Simulation summary

SrAg6Al4Ge2O12 [Cm]
functional: r2SCAN
B<sub>0</sub>: 134 GPa

Sn<sub>4</sub>MgTe<sub>5</sub> [#12]
functional: r2SCAN+rVV10
B<sub>0</sub>: 47 GPa

M-NbGdO<sub>4</sub>
functional: r2SCAN
B<sub>0</sub>: 144 GPa
expt.: bulk modulus = 164 GPa (powder, high-pressure X-ray diffraction)

AlInZn<sub>4</sub>MgO<sub>8</sub> [#160]
functional: r2SCAN
B<sub>0</sub>: 160 GPa

MnNi<sub>2</sub>F<sub>6</sub> [#136]
functional: r2SCAN+U
B<sub>0</sub>: 114 GPa

V<sub>2</sub>NiSe<sub>6</sub> [#12]
functional: r2SCAN
B<sub>0</sub>: 30 GPa

Ca<sub>2</sub>Sr<sub>2</sub>Li<sub>2</sub>Ge<sub>2</sub>Te<sub>4</sub>Se<sub>3</sub> [#166]
functional: r2SCAN+rVV10
B<sub>0</sub>: 45 GPa

Cr<sub>3</sub>N [#182]
functional: PBEsol
B<sub>0</sub>: 295 GPa

K4NbO4 [P-421c]
functional: r2SCAN
B<sub>0</sub>: 15 GPa

Os<sub>4</sub>Ge<sub>3</sub>Si [#146]
functional: r2SCAN
B<sub>0</sub>: 202 GPa

Li3Pb2Lu3Te8 [R-3m]
functional: r2SCAN+rVV10
B<sub>0</sub>: 38 GPa

Se2S [P21/c]
functional: r2SCAN
B<sub>0</sub>: 12 GPa